Simulation summary

According to PET-MAD-S 1.6 (machine-learned potential), Ta5W3 (R32) has an E<sub>f</sub> of 0.02 eV atom⁻¹.
According to PET-OMAD-S (machine-learned potential), Sr2AlGeP (P21/m) has a bulk modulus of 34 GPa.
At the r²SCAN level, Ga<sub>3</sub>P<sub>2</sub>As (No. 12) shows an atomic volume of 21.2 Å³/atom.
According to r²SCAN, Hf on the Ta site (Hf<sub>Ta</sub>) (site 3 of 3) in Ta<sub>5</sub>Mo (No. 12) (site fraction 1/20) has a N(E) within ~0.4 eV of E<sub>F</sub> of 1.036 states/eV per atom.
At the PBEsol level, MnNiCo<sub>6</sub>B<sub>4</sub> (No. 38) shows an atomic volume of 8.4 Å³/atom.
According to HSE06, Mg3Gd2Ni2 (Cmmm) (remark: doubtful: it includes the strain energy of another functional's geometry) has an E<sub>f</sub> of -0.22 eV atom⁻¹.
According to WC, Ga<sub>3</sub>Al<sub>2</sub>NP<sub>4</sub> (No. 8) has a computed maximum bandgap in the neighbourhood of the Fermi energy of 0.830 eV and a computed energy gap between occupied and unoccupied states of 0.830 eV.
At the MACE-MPA-0 (machine-learned potential) level, a neutral O vacancy (site 3 of 5) in Pb2Ti4O9F2 (C2/m) (34-atom cell, from the pure elements) shows a defect formation enthalpy ΔH<sub>f</sub> of 4.28 eV.
According to r2SCAN+SOC, neutral antisite Sn on the Zr sublattice (Sn<sub>Zr</sub>) in Zr<sub>6</sub>AuSn (No. 200) (pure-element reservoirs, 32-atom supercell) (remark: doubtful: it includes the strain energy of another functional's geometry) has a defect formation enthalpy ΔH<sub>f</sub> of 0.39 eV.
At the r²SCAN level, AlGaSbAs (No. 65) shows a m<sub>e</sub>* of 0.07 m0.
According to PBEsol, a neutral K vacancy defect (Vac<sub>K</sub>) in Rb<sub>2</sub>KNbO<sub>4</sub> (No. 121) (pure-element reservoirs, 40-atom supercell) has a defect formation enthalpy ΔH<sub>f</sub> of 3.80 eV.
At the PET-OMat-S (machine-learned potential) level, the MgCdS<sub>2</sub>(010) surface (No. 59) (13.2 Å thick film) shows a specific surface energy of 0.32 J/m2.
At the r²SCAN level, Ag<sub>2</sub>In (No. 141) shows an E<sub>f</sub> of -0.03 eV atom⁻¹.
According to HSE06, the Fe<sub>2</sub>Al(100) surface (No. 139) (5.7 Å thick film) has a magnetic moment of 1.90 μB/atom.
According to r2SCAN+D3(BJ), a neutral Se vacancy defect (Vac<sub>Se</sub>) (next to 1 Ta and 2 W) in TaW<sub>2</sub>S<sub>4</sub>Se<sub>2</sub> (No. 8) (supercell size: 27 atoms) has a mean outward displacement of first-shell atoms from the defect site of -0.006 Å and a largest displacement magnitude among host-lattice atoms of 0.084 Å.
According to r²SCAN, the (11-20) surface of Sc4Ir3Ag (R-3m) (4.6 Å film) has a mean nearest-neighbour distance of 2.643 Å, a slab thickness d between the centres of the outermost atoms of 2.404 Å and a smallest interatomic separation of 2.589 Å.
According to r²SCAN, VH4O2ICl (Cm) (remark: not the ground state; doubtful) has a m<sub>e</sub>* of 1.32 m0.
At the r²SCAN level, a neutral Ca vacancy defect (Vac<sub>Ca</sub>) in SrCa<sub>2</sub>Pd<sub>2</sub> (No. 127) (supercell size: 30 atoms) shows a N(E) within ~0.4 eV of E<sub>F</sub> of 0.443 states/eV per atom.
According to r²SCAN, a neutral Zr vacancy defect (Va<sub>Zr</sub>) in ZrV<sub>4</sub>Mo (No. 216) (supercell size: 24 atoms) (remark: doubtful: the result may have an error that comes from the set-up or the analysis) has a mean outward displacement of first-shell atoms from the defect site of -0.016 Å.
At the PBEsol level, Ti<sub>3</sub>PdAl<sub>2</sub> (No. 65) shows a Θ<sub>D</sub> (elastic) of 422.8 K.
According to PBEsol, a (001)-oriented slab of RbNaMgO<sub>2</sub> (around 9 Å in thickness, indices relative to the ordered structure's axes, outermost Rb exchanged for Tl) has a conduction band minimum below the vacuum level of 2.01 eV.
According to r²SCAN, Al<sub>3</sub>In<sub>3</sub>PAs<sub>5</sub> (No. 1) has a reciprocal of the direction-averaged inverse hole effective mass of 0.244 m0 and an enthalpy of mixing ΔH<sub>mix</sub> from the R3 end members In<sub>6</sub>PAs<sub>5</sub> and Al<sub>6</sub>PAs<sub>5</sub> of 10.57 meV/atom.
According to v2-sregTM, the GdSn<sub>2</sub>(010) surface (No. 63) (8.1 Å thick film) has a work function φ of 4.11 eV.
At the PBEsol level, Pt on the Ag site (Pt<sub>Ag</sub>) (next to 4 Ag and 8 Au) in Au<sub>2</sub>Ag<sub>3</sub> (No. 139) (site fraction 1/15) shows a N(E) within ~0.4 eV of E<sub>F</sub> of 0.262 states/eV per atom.
According to r²SCAN, B substituting for C (next to 6 Nb) in TiNb5C2N4 (P1) (1 in 8) has a N(E) within ~0.4 eV of E<sub>F</sub> of 0.376 states/eV per atom.
At the PBEsol level, Bi substituting for Pt in L12 CrPt3 (Pm-3m) (1 in 24) (remark: doubtful) shows a substitution energy of 1.57 eV.
According to PBEsol, the (110) surface of Ba2SrCa (F-43m) (13.3 Å film) has a work function φ of 2.59 eV.
In experiments on Ni2Mo3O8 (P63mc), the band gap is 1.7 eV (polar hexagonal A2Mo3O8 (kamiokite type), single crystal, optical transmittance) and the ordered moment is 1.1 μB (hexagonal, polar honeycomb M2Mo3O8 type, single crystal, for Ni, 2 K, single-crystal neutron diffraction). According to HISS, Ni<sub>2</sub>Mo<sub>3</sub>O<sub>8</sub> (No. 186) has a computed maximum bandgap in the neighbourhood of the Fermi energy of 3.500 eV, a computed energy gap between occupied and unoccupied states of 3.500 eV and a largest single-site spin moment (m<sub>max</sub>) of 1.772 Bohr magnetons.
At the HSE06 level, the Sc<sub>2</sub>Rh<sub>6</sub>B(111) surface (No. 225) (13.7 Å thick film) shows a work function φ of 4.46 eV.
According to HSE06, ScSbTe (No. 139) has a computed energy band gap of 0.00 eV.
According to PBEsol, Zn<sub>2</sub>CdIn<sub>3</sub>P<sub>3</sub>Se<sub>3</sub> (No. 8) has a bulk modulus of 63 GPa.
At the PBEsol level, Cl substituting for C (site 2 of 2) in Ta5Ga2C3 (R-3m) (11.1% Cl) shows a N(E) within ~0.4 eV of E<sub>F</sub> of 0.392 states/eV per atom.